First-principles data

With MACE-MPA-0 (machine-learned potential), we obtain for FeIn2 (space group Fmmm) a maximum phonon frequency at Γ (simulation cell) of 191.4 cm^-1.
With rVV10, we obtain for H2CoO2 (space group C2/m, monoclinic) a maximum phonon frequency at Γ (simulation cell) of 3573 cm^-1 and a maximum atom-resolved spin moment of 2.491 Bohr magnetons.
With DFT (PBEsol), we obtain for Hf2ThO6 (space group C2/c, monoclinic) (with the lattice vectors of ThTi2O6) a maximum phonon frequency at Γ (simulation cell) of 798.7 cm^-1.
Calculations on TiHfSr2O6 (space group P4/mcc, tetragonal) with SevenNet-l3i5 (machine-learned potential) yield a maximum phonon frequency at Γ (simulation cell) of 827.5 cm^-1 and a ΔE vs. I4/m order of 8.181 meV atom⁻¹.
Experiment gives H2NiO2 (beta, brucite type, P-3m1) an ordered moment of 2 μB (powder, for Ni, neutron diffraction). With r2SCAN+rVV10, we obtain for H2NiO2 (space group C2/m) a maximum phonon frequency at Γ (simulation cell) of 3746 cm^-1 and a maximum atom-resolved spin moment of 1.673 Bohr magnetons.
Calculations on Au (space group Fm-3m) with EAM (force field) yield a maximum phonon frequency at Γ (simulation cell) of 121.1 cm^-1.
With MACE-MPA-0 (machine-learned potential), we obtain for VFeO4 (space group F222, orthorhombic) a maximum phonon frequency at Γ (simulation cell) of 732.3 cm^-1.
Calculations on LaLuAl2O6 (space group Pmma) (Pmma order with 67% unlike pairs) with SevenNet-0+D3(BJ) (machine-learned potential) yield a maximum phonon frequency at Γ (simulation cell) of 752.5 cm^-1 and a ΔE vs. Imm2 order of 10.71 meV atom⁻¹.
Calculations on TiZrSr2O6 (space group P4/mcc, tetragonal) with MACE-MPA-0 (machine-learned potential) yield a maximum phonon frequency at Γ (simulation cell) of 826.7 cm^-1 and a ΔE vs. I4/m order of 12.23 meV atom⁻¹.
With SevenNet-l3i5 (machine-learned potential), we obtain for BaPbRu2O6 (space group P42/mcm) a maximum phonon frequency at Γ (simulation cell) of 535.3 cm^-1 and a ΔE vs. I-42m order of 4.762 meV atom⁻¹.
With r2SCAN meta-GGA, we obtain for Zr2ThO6 (space group P-31m, trigonal) a maximum phonon frequency at Γ (simulation cell) of 693.0 cm^-1.
With MACE-MPA-0 (machine-learned potential), we obtain for SnRuSr2O6 (space group P4/mbm, tetragonal) a maximum phonon frequency at Γ (simulation cell) of 714.1 cm^-1 and a ΔE vs. I4/m order of -27.98 meV atom⁻¹.
With MACE-MPA-0 (machine-learned potential), we obtain for Pb2RuNbO6 (space group P4/mcc) a maximum phonon frequency at Γ (simulation cell) of 697.4 cm^-1 and a ΔE vs. I4/m order of 38.39 meV atom⁻¹.
Calculations on CaNaO2 (space group P4/mmm) with DFT (PBEsol) yield a maximum phonon frequency at Γ (simulation cell) of 427.5 cm^-1.
With SevenNet-0 (machine-learned potential), we obtain for GeHfO4 (space group P-3m1, trigonal) (ordered, space group P3m1, 38% unlike pairs) a maximum phonon frequency at Γ (simulation cell) of 1033 cm^-1 and a ΔE vs. P-6m2 order of 73.53 meV atom⁻¹.
Calculations on TaLuO4 (space group Imm2, orthorhombic) with MACE-MPA-0+D3(BJ) (machine-learned potential) yield a maximum phonon frequency at Γ (simulation cell) of 853.8 cm^-1 and a ΔE vs. Cmmm order of 31.75 meV atom⁻¹.
Calculations on InLi3O2 (space group Cmme) with MACE-MPA-0 (machine-learned potential) (remark: doubtful: it relaxed to a cell whose proportions differ from the given one's by over 8%) yield a maximum phonon frequency at Γ (simulation cell) of 749.0 cm^-1.
Calculations on MgO with DFT (PBEsol) yield a maximum phonon frequency at Γ (simulation cell) of 559.1 cm^-1.
With SevenNet-l3i5 (machine-learned potential), we obtain for TiLi2O3 (space group C2/m, monoclinic) (ordered, space group C2/m, 39% unlike pairs) a maximum phonon frequency at Γ (simulation cell) of 688.0 cm^-1 and a ΔE vs. C2/c order of 226.1 meV atom⁻¹.
Calculations on SnSi3O8 (space group Immm, orthorhombic) with SevenNet-0 (machine-learned potential) yield a maximum phonon frequency at Γ (simulation cell) of 916.9 cm^-1 and a ΔE vs. Cmmm order of 9.687 meV atom⁻¹.
Calculations on SnHfSr2O6 (space group P4/mcc, tetragonal) with DFT (PBE) yield a maximum phonon frequency at Γ (simulation cell) of 777.8 cm^-1 and a ΔE vs. I4/m order of 5.183 meV atom⁻¹.
Calculations on VZn2AsO7 (space group C2/m, monoclinic) (ordered, space group C2/m, 100% unlike pairs) with DFT (PBEsol) yield a maximum phonon frequency at Γ (simulation cell) of 909.8 cm^-1 and a ΔE vs. Cm order of -3.462 meV atom⁻¹.
With MACE-MPA-0 (machine-learned potential), we obtain for Fe (space group I4/mmm, tetragonal) (+2.4% [001] uniaxial strain, lateral dimensions fixed) a maximum phonon frequency at Γ (simulation cell) of 110.8 cm^-1.
With DFT (PBEsol), we obtain for MnSe (space group R-3m, rhombohedral) (biaxially strained by +2% in the (11-20) plane) a maximum phonon frequency at Γ (simulation cell) of 168.8 cm^-1, a maximum atom-resolved spin moment of 4.092 Bohr magnetons, an energy relative to the unstrained structure of 6.152 meV atom⁻¹ and an average in-plane stress (tensile positive) of 2.601 GPa.
With DFT (PBEsol), we obtain for FeSbO4 (space group Cmmm, orthorhombic) (+2.4% uniaxial deformation along [010]) a maximum phonon frequency at Γ (simulation cell) of 684.1 cm^-1, a maximum atom-resolved spin moment of 3.699 Bohr magnetons, an energy relative to the unstrained structure of 4.080 meV atom⁻¹ and a stress along the uniaxial loading direction (positive for tension) of 4.700 GPa.
With PET-OMAD-S (machine-learned potential), we obtain for AuLiSb (space group P4222, tetragonal) a maximum phonon frequency at Γ (simulation cell) of 319.1 cm^-1 and a ΔE vs. F-43m order of 102.0 meV atom⁻¹.
With MACE-MPA-0 (machine-learned potential), we obtain for GaSb (space group Pmmn, orthorhombic) (with the lattice vectors of InSb) a maximum phonon frequency at Γ (simulation cell) of 105.2 cm^-1.
Calculations on PbTiO3 (space group I4/mcm) with MACE-MPA-0 (machine-learned potential) yield a maximum phonon frequency at Γ (simulation cell) of 754.1 cm^-1.
With PET-OMat-S (machine-learned potential), we obtain for NaLiSe2 (space group P-6m2) a maximum phonon frequency at Γ (simulation cell) of 249.7 cm^-1 and an E_rel (reference: P3m1 ordering, 50% unlike pairs) of 0.815 meV atom⁻¹.
With SevenNet-l3i5 (machine-learned potential), we obtain for CoHg2MgO4 (space group Cm, monoclinic) a maximum phonon frequency at Γ (simulation cell) of 544.1 cm^-1.
With DFT (PBEsol), we obtain for AlFe2Mn (space group I4/mmm, tetragonal) (biaxially strained by +0.75% in the (100) plane) a maximum phonon frequency at Γ (simulation cell) of 401.6 cm^-1, a maximum atom-resolved spin moment of 2.102 Bohr magnetons, an energy relative to the unstrained structure of 1.897 meV atom⁻¹ and an average in-plane stress (tensile positive) of 3.613 GPa.
With PET-OMat-S (machine-learned potential), we obtain for Mn2Hg2N (space group Cmmm, orthorhombic) a maximum phonon frequency at Γ (simulation cell) of 627.4 cm^-1.